* orthorhombic SrIrIn [Pnma]: HSE06 (remark: doubtful: it includes the strain energy of another functional's geometry) energy of formation -0.39 eV/atom
* A15 V3Sn [Pm-3n]: PBEsol energy of formation -0.11 eV/atom; vs measured: formation enthalpy -66.9 kJ/mol (cubic, 298 K)
* orthorhombic RuGa2 [Fddd], +1% biaxial strain parallel to (001): QSGW calculated band gap 0.63 eV; vs measured: unstrained RuGa2 (Fddd): optical gap 0.85 eV (298 K)
* tetragonal Ba3In2O6 [I4/mmm], -0.8% biaxial strain parallel to (001): r2SCAN calculated band gap 1.38 eV; vs measured: unstrained Ba3In2O6 (tetragonal, I4/mmm): band gap 2.8 eV (powder)
* rhombohedral FeSnPb2O6 [R-3], ordering with R-3 symmetry, 0% of pairs unlike: r2SCAN density of states within about 0.4 eV of the Fermi level 0.147 states/eV per atom, spin polarisation near the Fermi level 93.82 %, largest spin moment on one atom 3.450 μB
* monoclinic MgSbTe2Br [C2/m]: GLLB-SC (remark: doubtful) hole mass (harmonic mean over directions) 0.562 m_e
* orthorhombic PbHfSe3 [Amm2]: r2SCAN hole mass (harmonic mean over directions) 0.512 m_e, median energy of the optical transitions 3.411 eV
* rhombohedral Ge7STe6 [R-3m]: PET-OMAD-S (machine-learned potential) energy of formation -0.11 eV/atom
* PbZn7O8 [P3m1], +1.5% biaxial strain in the (0001) plane: LDA calculated smallest direct gap 2.057 eV
* triclinic C10H2F4O2S [P-1]: rVV10 (remark: without LO-TO splitting) top optical phonon 3192 cm-1
* hexagonal RbLuS2 [P63/mmc]: r2SCAN volume 26.2 Å³/atom; vs measured: RbLuS2 (R-3m): volume 26.25 Å³/atom (293 K, diffraction)
* trigonal ZrV2Se4Te2 [P3m1], ferromagnetic (10-10) planes stacked antiferromagnetically: rev-vdW-DF2 density 6.148 g/cm³, mean distance to the nearest neighbour 2.606 Å
* trigonal GePtS2Te2 [P-3m1]: vdW-DF-C09 density of states within about 0.2 eV of the Fermi level 0.597 states/eV per atom
* Lu5Se4S [I4/mmm]: HSE06 density of states within about 0.2 eV of the Fermi level 0.313 states/eV per atom
* trigonal Ca2CdZnO2S2 [P3m1]: r²SCAN+rVV10 hole mass (harmonic mean over directions) 0.624 m_e, shear modulus (Hill average) 34.33 GPa, Young's modulus (Hill average) 89.79 GPa, elastic constant C11 129.4 GPa, elastic constant C12 56.46 GPa
* Sb2SSe2 [Cc]: r2SCAN (remark: doubtful: it relaxed to a cell whose proportions differ from the given one's by over 8%) shear modulus (Hill average) 5.82 GPa, Young's modulus (Hill average) 14.59 GPa, Poisson's ratio (Hill average) 0.255, longitudinal speed of sound in a polycrystal 2.046 km/s, transverse speed of sound in a polycrystal 1.174 km/s